Calculated properties

At the DFT-PBEsol level, ordered Cd0.25Zn0.75O [I-42m, tetragonal] shows a shear modulus (Hill average) of 31.76 GPa, a Young's modulus (Hill average) of 88.28 GPa, an elastic constant C11 of 157.0 GPa, an elastic constant C12 of 124.0 GPa and an elastic constant C13 of 123.1 GPa.
At the DFT-PBEsol level, hexagonal WO3 [P6/mmm] (-3% biaxial strain in the (10-10) plane) shows an energy relative to the unstrained cell of 48.36 meV/atom and a mean in-plane stress, positive in tension of -17.40 GPa.
According to DFT-PBEsol, NiCu intermetallic [P-6m2, hexagonal] has a mean Fermi velocity of 3.446 10⁵ m/s, a largest spin moment on one atom of 0.189 μB and an energy relative to the P4/mmm structure of -21.09 meV/atom.
At the DFT-PBE level, HfZrO4 [Pmmn] (-0.5% uniaxial strain along [100]) shows a volume of 11.4 Å³/atom.
According to DFT-r2SCAN, ordered Cd0.5Zn0.5Se [P3m1, trigonal] (in the CdZnS2 lattice) has a mean electron mass of 0.13 m_e.
According to PET-OMAD-S (machine-learned potential), rock-salt CaS [Fm-3m] has a volume of 22.3 Å³/atom. Experiment gives CaS (Fm-3m) a volume of 23.03 Å³/atom (diffraction).
At the DFT (LDA) level, WBC [P-6m2, hexagonal] shows a density of states within about 0.2 eV of the Fermi level of 0.519 states/eV per atom and a mean Fermi velocity of 5.125 10⁵ m/s.
At the GFN1-xTB (tight binding) level, HfV4CN4 [R3m, rhombohedral] (remark: doubtful: it relaxed to a cell whose proportions differ from the given one's by over 8%) shows an elastic constant C44 of 88.38 GPa, a Poisson's ratio (Hill average) of 0.289, a longitudinal speed of sound in a polycrystal of 6.099 km/s, a transverse speed of sound in a polycrystal of 3.321 km/s and an elastic Debye temperature of 537.1 K.
At the PBE+D3 level, BC2N [Pmm2, orthorhombic] (+4.5% [010] uniaxial strain) shows a volume of 6.1 Å³/atom.
According to DFT-PBEsol, Fe2PtNi intermetallic [Pmmm, orthorhombic] (+3% biaxial strain parallel to (001), zero out-of-plane strain) has a net moment of 1.64 μB/atom.
According to PBE+U, nickel indium fluoride (NiInF5) [Cmcm, orthorhombic] has an energy of formation of -2.49 eV/atom.
At the PBE0@PBE level, quartz-type BPO4 shows a calculated smallest direct gap of 10.19 eV.